DFT results

According to PBE, CrMo2B12 in Immm has a density of states within about 0.4 eV of the Fermi level of 0.118 states/eV per atom.
According to LDA, neutral V(Te) (site 1 of 7) in GeGa2Sb2Te7 in P3m1 (36-atom cell) (remark: doubtful: the average over energy may be far from the value at the Fermi level itself, and can even change the other way) has a density of states within about 0.4 eV of the Fermi level of 0.339 states/eV per atom.
At the PBEsol level, neutral V(B) (site 1 of 3) in ThTiB4 in Cmmm (24-atom cell) shows a density of states within about 0.4 eV of the Fermi level of 0.388 states/eV per atom.
According to PBE, Hf2Zr2TiN5 in R-3m has a density of states within about 0.4 eV of the Fermi level of 0.353 states/eV per atom.
At the LDA level, Ta(Nb) in HfNbS4 in P-3m1 (1 in 4) shows a density of states within about 0.4 eV of the Fermi level of 0.344 states/eV per atom.
According to PBEsol, neutral O(i) in WGeSi in P4/nmm (24-atom cell) has a density of states within about 0.4 eV of the Fermi level of 0.334 states/eV per atom.
According to SCAN, As(P) in SrIrP in P213 (25% As) has a density of states within about 0.4 eV of the Fermi level of 0.228 states/eV per atom.
At the PBE+D3(BJ) level, a neutral Ti interstitial in TiMoS4 in P-6m2 (24-atom cell) shows a density of states within about 0.4 eV of the Fermi level of 0.414 states/eV per atom.
According to revPBE, Ga(Si) in SnGe6Si in P3m1 (1 in 4) (remark: doubtful) has a density of states within about 0.4 eV of the Fermi level of 0.099 states/eV per atom.
According to PW91, Ti(Mo) in MoRu2Co in P4/mmm (25% Ti) has a density of states within about 0.4 eV of the Fermi level of 0.989 states/eV per atom.
According to PBE, Mo2WAl in Imm2 has a density of states within about 0.4 eV of the Fermi level of 0.706 states/eV per atom, an energy of mixing from Mo3Al and W3Al in the Immm structure of -9.618 meV/atom and a highest zone-centre vibration of the computed cell of 357.7 cm⁻¹.
According to rev-vdW-DF2, neutral V(Al) (next to 8 Al, 2 Mo and 2 Ti) in TiMoAl6 in C2/m (24-atom cell) has a density of states within about 0.4 eV of the Fermi level of 0.408 states/eV per atom.
At the PBEsol level, neutral Sn(Ag) (site 1 of 3) in Ag3Cu3Sn2 in Pm (32-atom cell) shows a density of states within about 0.4 eV of the Fermi level of 0.250 states/eV per atom.
At the SCAN level, Ta substituting for Mo in MoSiC2 in R3m (25% Ta) shows a density of states within about 0.4 eV of the Fermi level of 0.368 states/eV per atom.
According to PBE, Li4Fe4PAs3 in Amm2 has a density of states within about 0.4 eV of the Fermi level of 0.619 states/eV per atom.
At the LDA level, neutral V(Ta) in Ta4GeC3 in P-43m (64-atom cell) shows a density of states within about 0.4 eV of the Fermi level of 0.417 states/eV per atom.
At the r2SCAN level, Pt3PdSi2 in Amm2 shows a density of states within about 0.4 eV of the Fermi level of 0.176 states/eV per atom.
At the LDA level, S(P) (4-fold site) in InBP2 in R3m (1 in 14) shows a density of states within about 0.4 eV of the Fermi level of 0.194 states/eV per atom.
According to PBEsol, a neutral O vacancy (site 4 of 8) in Ba4FeNiO8 in Pc (28-atom cell) has a density of states within about 0.4 eV of the Fermi level of 0.272 states/eV per atom, a spin polarisation near the Fermi level of -15.56 %, a net spin moment of the cell of 13.29 μB and a largest spin moment on one atom of 2.884 μB.
According to PBEsol, neutral As(Co) in CaCo2As2 in I4/mmm (25-atom cell) has a density of states within about 0.4 eV of the Fermi level of 0.646 states/eV per atom, a spin polarisation near the Fermi level of -2.45 %, a net spin moment of the cell of 4.563 μB and a largest spin moment on one atom of 0.631 μB.
According to r2SCAN, nickel (Ni) has a density of states within about 0.4 eV of the Fermi level of 1.202 states/eV per atom, a spin polarisation near the Fermi level of -77.38 % and a largest spin moment on one atom of 0.749 μB. Measurements on Ni (Fm-3m) find an ordered moment of 0.62 μB (for Ni, neutron scattering).
According to LDA, Bi substituting for Si in ThRh2Si2 in I4/mmm (1 in 10) has a density of states within about 0.4 eV of the Fermi level of 0.598 states/eV per atom.
According to PBE, Si3CGe2 in Cm has a density of states within about 0.4 eV of the Fermi level of 0.140 states/eV per atom.
At the r2SCAN level, a neutral C interstitial in rock-salt HfC in Fm-3m (32-atom cell) shows a density of states within about 0.4 eV of the Fermi level of 0.140 states/eV per atom.
At the LDA level, neutral V(Te) (6-fold site) in In3Te4 in R-3m (28-atom cell) shows a density of states within about 0.4 eV of the Fermi level of 0.312 states/eV per atom.
According to AM05, YAgMg in P-62m has a density of states within about 0.4 eV of the Fermi level of 0.874 states/eV per atom.
At the PBEsol level, Pb3Sn in C2/m shows a density of states within about 0.4 eV of the Fermi level of 0.517 states/eV per atom.
At the PBEsol level, Ti7C3N4 in R3m shows a density of states within about 0.4 eV of the Fermi level of 0.313 states/eV per atom.
According to LDA, WIr3O8 in Immm has a density of states within about 0.4 eV of the Fermi level of 0.457 states/eV per atom.
At the r2SCAN level, Pb(Sb) in CuMnSb in I-4m2 (1 in 8) shows a density of states within about 0.4 eV of the Fermi level of 0.221 states/eV per atom, a net spin moment of the cell of 0.084 μB and a largest spin moment on one atom of 4.105 μB.
According to LDA, In substituting for Mo in NbMoSe4 in P-6m2 (1 in 4) has a density of states within about 0.4 eV of the Fermi level of 0.690 states/eV per atom.
At the BLYP level, Pt(Pd) (11-fold site) in Pd5CdSe in P4/mmm (10% Pt) shows a density of states within about 0.4 eV of the Fermi level of 0.364 states/eV per atom.